Simulation summary

DFT (PBEsol) gives V2BiSmO8 in I-4m2, No. 119 a volume per atom of 14.1 Å³/atom.

r2SCAN meta-GGA predicts that ferroelectric KDP (monobasic potassium phosphate) has a volume per atom of 12.1 Å³/atom. In the lab, it shows a volume of 11.85 Å³/atom (diffraction).

r2SCAN+rVV10 gives zirconium chloride (ZrCl4) in Pca21, No. 29 a volume per atom of 27.1 Å³/atom. In the lab, ZrCl4 (P2/c) shows a volume of 27.82 Å³/atom (diffraction).

r2SCAN meta-GGA gives BaP8 in P-1, No. 2 a volume per atom of 23.0 Å³/atom.

DFT (PBEsol) gives InTlLi2 in Fm-3m, No. 225 a volume per atom of 19.3 Å³/atom.

r2SCAN+D3 gives BaN2 in P42/mnm a volume per atom of 19.7 Å³/atom. Measurements on BaN2 (C2/c) find a volume of 18.39 Å³/atom (295 K, diffraction).

DFT (PBEsol) predicts that ReLaH9 in P-6m2, No. 187 has a volume per atom of 7.9 Å³/atom.

r2SCAN meta-GGA predicts that Ca2P in R-3m, No. 166 has a volume per atom of 35.1 Å³/atom.

r2SCAN meta-GGA predicts that CdAgLa in P-62m, No. 189 has a volume per atom of 25.7 Å³/atom.

r2SCAN+rVV10 gives PrBr3 in P63/m a volume per atom of 30.3 Å³/atom. As measured, it has a volume of 29.59 Å³/atom (diffraction).

DFT (PBEsol) predicts that Ca3RhN3 in P63/m has a volume per atom of 15.9 Å³/atom.

r2SCAN+rVV10 predicts that MoCs2Se4 in Pnma, No. 62 has a volume per atom of 35.8 Å³/atom.

optB86b-vdW predicts that Ti2BiNCl2 in P-3m1, No. 164 has a volume per atom of 19.1 Å³/atom.

r2SCAN+rVV10 predicts that Au2Ca in P6/mmm, No. 191 has a volume per atom of 22.0 Å³/atom. Experiment gives Au2Ca (Imma) a volume of 21.88 Å³/atom (diffraction).

HSE06 hybrid DFT gives NbKN2 in Pna21, No. 33 a volume per atom of 18.5 Å³/atom.

r2SCAN meta-GGA predicts that InAg6Li in Fm-3m, No. 225 has a volume per atom of 17.5 Å³/atom.

r2SCAN+rVV10 predicts that Hg4CdSe5 in I-4m2 has a volume per atom of 28.9 Å³/atom.

r2SCAN+rVV10 predicts that vacancy-ordered double perovskite cesium hexaiodotellurate(IV) has a volume per atom of 44.3 Å³/atom.

r2SCAN meta-GGA predicts that NaAgSe in P4/nmm has a volume per atom of 21.7 Å³/atom.

r2SCAN meta-GGA predicts that Na2LiF3 in C2/m has a volume per atom of 10.8 Å³/atom.

r2SCAN meta-GGA gives NaCu3Te2 in R-3m a volume per atom of 20.6 Å³/atom.

DFT-LDA predicts that FeOCl-type titanium nitride bromide has a volume per atom of 17.3 Å³/atom. When it is measured, the volume is 18.26 Å³/atom (diffraction).

r2SCAN meta-GGA predicts that CaNi2Zn2 in I4/mmm has a volume per atom of 16.1 Å³/atom.

r2SCAN meta-GGA predicts that LuSeF in Pnma, No. 62 has a volume per atom of 17.9 Å³/atom.